First-principles data

r2SCAN meta-GGA gives ordered W0.5Mo0.5Ru [Pmm2, no. 25] a formation energy per atom of 0.2 eV/atom.
r2SCAN meta-GGA gives barium magnesium carbonate (BaMg(CO3)2) [P21/m, no. 11] a formation energy per atom of -2.3 eV/atom. When BaMg(CO3)2 (R-3c) is measured, the formation enthalpy is -2351 kJ/mol (298.15 K, temperature dependence of the solubility product).
r2SCAN meta-GGA predicts that MnFeSiN3 [Cc, no. 9] has a formation energy per atom of -0.7 eV/atom.
optB86b-vdW gives BiInSe3 [R3m] a formation energy per atom of -0.4 eV/atom.
r2SCAN+rVV10 predicts that orthorhombic NiTa2Se5 has a formation energy per atom of -0.8 eV/atom.
r2SCAN meta-GGA gives LaRh2B2 [Fddd] a formation energy per atom of -0.8 eV/atom.
DFT (PBE) predicts that YSbF8 [P2/m] has a formation energy per atom of -3.0 eV/atom.
r2SCAN meta-GGA gives LiFeS2 [P1] a formation energy per atom of -0.9 eV/atom.
HSE06 hybrid DFT gives BeCN2 [I-4m2, no. 119] a formation energy per atom of -0.4 eV/atom.
r2SCAN meta-GGA predicts that LiBaBi [P4/nmm, no. 129] has a formation energy per atom of -1.0 eV/atom.
r2SCAN+U+rVV10 predicts that KMn4O8 [C2/m] has a formation energy per atom of -1.9 eV/atom.
r2SCAN+D4 predicts that zinc phosphorus triselenide (Zn2P2Se6) [R-3, no. 148] has a formation energy per atom of -0.4 eV/atom.